[DFT (PBE)] TaC (I4/mmm): mean density of states in a window of roughly ±0.4 eV centred on EF = 0.312 states/eV per atom
[r2SCAN meta-GGA] NiCu5 (C2/m), (010) surface, 7.5 Å film (remark: doubtful): mean density of states in a window of roughly ±0.2 eV centred on EF = 0.438 states/eV per atom
[DFT (PBEsol)] In3GaSb2P2 (Cmm2) (remark: doubtful): θD^el = 246.7 K
[GLLB-SC] CdMg3Te6Zn2 (P31m): conduction-band effective mass = 0.14 m0
[DFT (PBEsol)] CsP2S6Tl(100) surface (Imm2), film thickness 14.2 Å: E_surf = 0.09 J/m^2
[DFT (PBEsol)] ordered Ga0.2Al0.8 (C2/m): formation energy = 0.01 eV atom⁻¹
[PBE+D3(BJ)] NbS4W (Cm), atomically thin sheet, layer count 2: electron work function = 5.90 eV
[HSE06@PBE] GaInO4Zn (R3m): calculated band-gap energy = 2.86 eV; vs experiment: GaInO4Zn (R-3m): band gap 3.27 eV (powder, optical gap)
[WC] B2Hf, (11-20)-oriented film, around 8 angstroms thick, outermost hafnium swapped out for lutetium: mean density of states in a window of roughly ±0.2 eV centred on EF = 0.334 states/eV per atom
[WC] LaMnRuSi2(100) surface (I-4m2), film thickness 8.1 Å (remark: doubtful: it includes the strain energy of another functional's geometry): E_surf = 2.07 J/m^2
[r2SCAN meta-GGA] HfN3Ti2 (I4/mmm), oxygen substitutional on nitrogen (next to 4 Hf and 2 Ti), substitution level 1/15: unit cell dimension a = 3.076 Å, unit cell dimension c = 13.12 Å, average distance from the dopant site to its 6 nearest neighbors = 2.272 Å, lattice volume change on a per-atom basis = 0.167 %
[DFT (PBE)] CaINiP (R3m), atomically thin sheet, 1L (remark: doubtful): electron work function = 5.35 eV
[optB88-vdW] Hf2TiCN2 (P3m1): mean density of states in a window of roughly ±0.4 eV centred on EF = 0.292 states/eV per atom
[DFT (PBEsol)] C4MoZr3 (R-3m): formation energy = -0.70 eV atom⁻¹
[PBE+D4] P2Se3 (P21/c), atomically thin sheet, 1L: valence band maximum below the vacuum level = 5.43 eV
[DFT (PBEsol)] ordered In0.5Al0.5N (I-42d), gallium substitutional on aluminum, substitution level 1/10: ΔE_sub = 1.80 eV
[DFT (PBE)] ordered In0.5Ga0.5P0.5As0.5(11-20) surface (P3m1), film thickness 8.3 Å: valence band maximum below the vacuum level = 5.26 eV
[r2SCAN meta-GGA] C7Ge (P-43m), neutral carbon-on-germanium antisite defect, simulation box of 64 atoms: calculated widest gap in the density of states around EF = 2.707 eV, calculated E_gap (HOMO-LUMO) = 2.707 eV
[r2SCAN meta-GGA] C54 TiSi2 (Fddd): mean density of states in a window of roughly ±0.4 eV centred on EF = 0.332 states/eV per atom
[MACE-MPA-0 (machine-learned potential)] ordered GaAs0.8Sb0.2 (R3m) (remark: without LO-TO splitting): maximum zone-center phonon frequency (no LO-TO splitting) = 245 cm-1
[MACE-MPA-0 (machine-learned potential)] Co2Fe2MnNiPdPt (R3m): bulk modulus B = 154 GPa
[DFT (PBE)] rock-salt SnSe (Fm-3m), (110) surface, 4.2 Å film: electron affinity (EA) = 3.59 eV; vs experiment: SnSe (orthorhombic (GeS-type, Pnma)): electron affinity 4.03 eV ((100) face, photoemission plus optical absorption)
[PBE+D3(BJ)] beta-InSe, chlorine substitutional on selenium, substitution level 1/16 (remark: doubtful: the moment doesn't fit the electron count, so bands are partly filled on this k-mesh): net magnetic moment of the simulation cell (spin only) = 0.556 μ_B, maximum atom-resolved spin moment = 0.055 μ_B
[MACE-MPA-0+D3(BJ) (machine-learned potential)] InAl2GaO6 (R3): bulk modulus B = 201 GPa
[r2SCAN+rVV10] BaPPt (P213), sulfur substitutional on phosphorus, substitution level 1/8: mean density of states in a window of roughly ±0.4 eV centred on EF = 0.392 states/eV per atom
[DFT (PBE)] β1-AlCu3(110) surface (Fm-3m), film thickness 6.2 Å: average distance from each atom to its closest neighbor = 2.509 Å, vertical distance between the film's topmost and bottommost nuclei = 4.383 Å, minimum nearest-neighbour distance = 2.484 Å
[HSE06@PBE] Sb2S3 (R-3m), sheet, 2 layers: electron affinity (EA) = 4.94 eV
[DFT (PBEsol)] Hf2InLiRh4 (R-3m), neutral vacancy on the rhodium sublattice (next to 4 Hf, 1 In, 3 Li and 6 Rh), simulation box of 32 atoms: mean density of states in a window of roughly ±0.4 eV centred on EF = 0.390 states/eV per atom
[DFT (PBE)] Sn5Si7 (P3m1), neutral Si vacancy (site 2 of 7), 36-atom cell: mean outward relaxation of the nearest neighbours around the defect = -0.351 Å, maximum host-atom displacement = 0.384 Å
[SevenNet-0 (machine-learned potential)] HfSiO4 (Fmmm): volume = 24.0 Å³ per atom; vs experiment: HfSiO4 (I41/amd): volume 10.73 Å³/atom (diffraction)
[rev-vdW-DF2] ordered WSe1.5Te0.5 (Pmn21), atomically thin sheet, layer count 2: harmonic average of the effective mass of holes over crystal directions = 0.488 m0
[DFT (PBEsol)] BaTe4Th(110) surface (C2/m), film thickness 5.7 Å: E_surf = 0.52 J/m^2